PBEsol+D3(BJ) predicts that orthorhombic Ca2SnO4 [#55] (remark: doubtful) has an orientationally averaged effective hole mass (harmonic average) of 1.584 mₑ.
As measured, MnZn (Pm-3m) has a volume of 14.47 Å³/atom (diffraction). vdW-DF-cx gives tetragonal MnZn [#123] a cell volume per atom of 12.9 Å³ per atom.
GGA-PBEsol predicts that rhombohedral InBPAs [#160] (lattice fixed to that of GaBPAs) has an electronic DOS in a window of about ±0.2 eV centered on the Fermi energy of 0.266 states/eV per atom and a ⟨vF⟩ of 4.414 10⁵ m/s.
TM gives AlAgF6 [R-3] (remark: doubtful: it includes the strain energy of another functional's geometry) an E_form of -2.23 eV atom⁻¹.
r²SCAN predicts that tetragonal ScTa2Ga4 [#139] has an electronic DOS in a window of about ±0.2 eV centered on the Fermi energy of 0.352 states/eV per atom.
SevenNet-l3i5 (machine-learned potential) gives rhombohedral KBe2BO3H2 [#155] (remark: doubtful: it relaxed to a cell whose proportions differ from the given one's by over 8%) an E_form of -1.75 eV atom⁻¹.
SCAN predicts that trigonal Ti3CoNi2Si3 [#156] has a calculated energy gap of 0.00 eV.
LDA predicts that trigonal Al6N3PAs2 [#156] (remark: doubtful: it includes the strain energy of another functional's geometry) has an E_form of -0.81 eV atom⁻¹.
vdW-DF-C09 gives Mg4LaGa3 [P4/mmm] an E_form of -0.33 eV atom⁻¹.
TM predicts that orthorhombic Ni5Ag3 [#69] (-3.6% [100] uniaxial strain) has a net magnetic moment μ of 0.30 μ_B/atom.
r²SCAN predicts that Mn2V3AlS8 [R-3m] (on the lattice of Mn2Cr3AlS8) has a mean nearest-neighbour (NN) spacing of 2.380 angstrom and a ⟨d⟩ from the V site to its 6 NNs of 2.438 angstrom.
GGA-PBEsol gives monoclinic La3In4Ge2 [#12] a cell volume per atom of 26.6 Å³ per atom.